Simulation summary

Hf4BN2 [C2/m], (31-1) surface; the study of adsorption in HSE06+D4 (starting from r²SCAN's structures); HSE06-D4 E$_{ad}$ of H -0.99 eV
AlCuTeS (101) surface [I2$_1$2$_1$2$_1$]; r²SCAN+rVV10; surface energy γ 0.47 J m-2
MgCd7O8 [P3m1]; r2SCAN; Wulff shape flatness 1; Wulff-averaged surface energy 1.03 J m-2
Ti$_3$Ca$_2$O$_8$ [C2/m]; GW (G0W0 from r²SCAN); theoretical bandgap energy 4.89 eV
Cs2AgIn3F12 [R-3m], (0001) surface; r²SCAN+rVV10 (remark: the crystal distorts in a learned potential); depth of the conduction band minimum below the vacuum level in semilocal DFT 2.97 eV; semilocal IP 5.46 eV
Cs$_2$GeTe$_4$ (101) surface [Pnma]; r²SCAN+rVV10; surface energy γ 0.25 J m-2
ScAu$_7$Ba$_4$F$_{32}$ [P1]; r2SCAN; ρ$_{calc}$ 5.81 g/cm3; signed distance to the hull of all other phases (positive above) 23 meV per atom; cohesive energy of the solid 3.81 eV/atom
L21 SnMnCu$_2$; r2SCAN; formation energy of the most stable exchange antisite pair 0.55 eV
BaEr2NiO5 [Immm]; r²SCAN+U; E$_{form}$ -3.18 eV/atom
Al$_7$Ta$_6$ [R$\bar{3}$m]; r2SCAN; mean E$_{vac}$ for a set of vacancies 1.02 eV
La2NiIrO6 [P21/c]; r²SCAN+U; atomic volume 12.4 A^3/atom
K2V3O8 [P4bm]; r²SCAN+U; B$_0$ 42 GPa
Li4Hf3S8 [R-3m]; r²SCAN+rVV10; theoretical bandgap energy 1.57 eV
SnSb2Te4 [R-3m]; HSE06; theoretical E$_g$^dir 0.55 eV
Mo2MnB2 [P4/mbm]; r2SCAN; highest magnetic moment on any atom 2.75 μB; saturation magnetization 0.00 T; spin polarization ratio at the Fermi energy (absolute value) 0.00 %; min(E$_{non}$-FM) − E$_{FM}$ -20 meV per magnetic atom
calcium ferrite-type Al$_2$CaO$_4$ (101) surface; r2SCAN; surface energy γ 1.71 J m-2
CsSmSiS4 [P212121], interstitial O; r²SCAN+rVV10 (remark: with the framework broken); binding energy (BE) of one additional O atom 1.35 eV
Zn3Ta2O8 [C2/c]; QSGW; theoretical bandgap energy 7.14 eV; vs experiment: band gap = 4.5 eV (powder, UV-Vis diffuse reflectance)
Cd$_2$TeS [R3m]; r²SCAN+rVV10; rigidity modulus 14 GPa; Young's modulus of elasticity 39 GPa
LiGaPo2 [I-42d]; HSE06; theoretical bandgap energy 1.39 eV
Sn$_{24}$MgPb$_7$Te$_{32}$ [R3m]; HSEsol; net magnetic moment μ 0.00 μB/atom
Ta$_2$Cd$_3$O$_8$ [C2/c]; an optimally tuned hybrid (PBE-based); optimally tuned α$_{SR}$ 23.4 %; Wannier function spread (tuning orbital) 1.41 Å²
SrCaMgSi2O7 [P21]; r2SCAN; rigidity modulus 45 GPa; Young's modulus of elasticity 116 GPa
RbInTe2 [I4/mcm], temperature: 300, doping: 20; r²SCAN with spin-orbit coupling; electron conductivity effective mass m*$_c$ (n = 10²⁰ cm⁻³, T = 300 K) 0.41 mₑ; (S²σ)_max for electron doping (CRTA, τ = 10 fs, T = 300 K) 2.5 μW/(cm K²); peak thermoelectric power factor (PF) for electrons along the most favorable axis at 300 K with a constant relaxation time of 10 fs 3.2 μW/(cm K²); conductivity effective mass at a hole concentration of 10²⁰ cm⁻³ and 300 K 1.13 mₑ; maximum p-type power factor at 300 K (τ = 10 fs) 6.6 μW/(cm K²); peak thermoelectric power factor (PF) for holes along the most favourable axis at 300 K with a constant relaxation time of 10 fs 8.9 μW/(cm K²)
Ga$_2$Ca$_3$Si$_3$O$_{12}$ garnet; r²SCAN+U, scaled to measurement; Mn²⁺ luminescence energy from r2SCAN+U 2.13 eV
FeNi4Zn3 [P4/mmm]; r2SCAN; ρ$_{calc}$ 8.75 g/cm3; signed distance to the hull of all other phases (positive above) 17 meV per atom; cohesive energy of the solid 3.66 eV/atom; DOS(E$_F$) 0.43 per eV per atom
CdCs$_2$Te$_2$ [Ibam]; r²SCANh; E$_{form}$ -1.14 eV/atom
RhBO$_3$ [R$\bar{3}$c]; HSE06 with spin-orbit coupling where it matters, over all directions; electron effective mass 1.59 mₑ
TiPtSr$_2$O$_6$ [I4/m], point defect Li$_{i}$; the study of a defect (r²SCAN, against HSE06's band edges); defect formation energy E$_f$ (E$_F$ at midgap, most favorable chemical potentials) 2.40 eV; ΔE$_f$ of the interstitial (E$_F$ at mid-gap, μ of the pure element) -0.49 eV
HoCu2Ge2 [#139]; r2SCAN; atomic volume 16.5 A^3/atom
TaFeTe$_3$ [P2$_1$/m]; r²SCAN+rVV10; ρ$_{calc}$ 7.69 g/cm3; signed distance to the hull of all other phases (positive above) -9 meV per atom; cohesive energy of the solid 4.46 eV/atom
HfTeSe (001) surface [P2$_1$/m], slab: large; BEEF-vdW, on RPBE's structures; energy of adsorption E$_{ad}$ of hydrogen at the BEEF-vdW level 1.08 eV